{"formula": "CoO", "sg": "R3m", "case": "-3% biaxial strain in the (0001) plane", "xc": "DFT-PBEsol", "cell volume per atom [Å³/atom]": 10.3, "measured": "unstrained CoO (Fm-3m): volume 9.65 Å³/atom (diffraction)"}
{"formula": "PZT 50/50", "sg": "I4/m", "case": "-1.2% biaxial strain in the (001) plane", "xc": "MACE-MPA-0 (machine-learned potential)", "strain energy per atom [meV/atom]": 3.148, "average of the two in-plane principal stresses (tension taken as positive) [GPa]": -3.141}
{"formula": "SrNiMnAs2", "sg": "I-4m2", "xc": "LAK", "remark": "doubtful", "electronic density of states near the Fermi level (within about 0.2 eV) [states/eV per atom]": 0.445, "spin polarization ratio near the Fermi energy [%]": 75.20, "largest local magnetic moment (spin contribution) [Bohr magnetons]": 3.735}
{"formula": "In2AlAsSb2", "sg": "P3m1", "xc": "DFT-PBEsol", "remark": "without LO-TO splitting", "highest phonon wavenumber at q = 0 (without LO–TO splitting) [cm⁻¹]": 312}
{"formula": "WMo2N3", "sg": "Cmc2_1", "case": "+0.75% biaxial strain in the (001) plane", "xc": "DFT-r2SCAN", "unit-cell edge length a [Å]": 2.865, "lattice parameter b [Å]": 14.93, "c-axis lattice parameter [Å]": 5.695, "D_calc [g/cm3]": 11.39, "mean nearest-neighbor separation [Å]": 2.170, "shortest Mo–neighbor distance in the first coordination shell [Å]": 2.177}
{"formula": "orthorhombic germanium monosulfide", "xc": "GLLB-SC", "m_e* [m_0]": 0.28}
{"formula": "tungsten diphosphide", "sg": "I4/mmm", "xc": "PBE+D3(BJ)", "cell volume per atom [Å³/atom]": 13.3, "measured": "WP2 (Cmc21): volume 14.64 Å³/atom (diffraction)"}
{"formula": "ordered Ge0.25Si0.75", "sg": "Cm", "case": "+0.75% uniaxial strain along [100]", "xc": "HSE06@PBE", "calculated lowest direct band-gap energy E_dir [eV]": 1.274}
{"formula": "InGaAl4N6", "sg": "Cm", "case": "-1.6% biaxial strain in the (100) plane", "xc": "DFT-PBEsol", "unit-cell edge length a [Å]": 11.84, "lattice parameter b [Å]": 3.134, "c-axis lattice parameter [Å]": 7.442, "D_calc [g/cm3]": 4.677, "mean nearest-neighbor separation [Å]": 1.904, "shortest In–neighbor distance in the first coordination shell [Å]": 2.086}
{"formula": "CsCdMnF6", "sg": "Imma", "xc": "DFT-r2SCAN", "magnetization M [μB/atom]": 0.00}
{"formula": "WTaSe2Te2", "sg": "P-6m2", "xc": "DFT-r2SCAN", "electronic density of states near the Fermi level (within about 0.2 eV) [states/eV per atom]": 0.488}
{"formula": "LiCuAl2", "sg": "Fm-3m", "xc": "DFT-PBEsol", "D_calc [g/cm3]": 3.851, "mean nearest-neighbor separation [Å]": 2.593, "unit-cell edge length a [Å]": 5.988, "mean distance between the copper site and the 8 closest atoms [Å]": 2.593}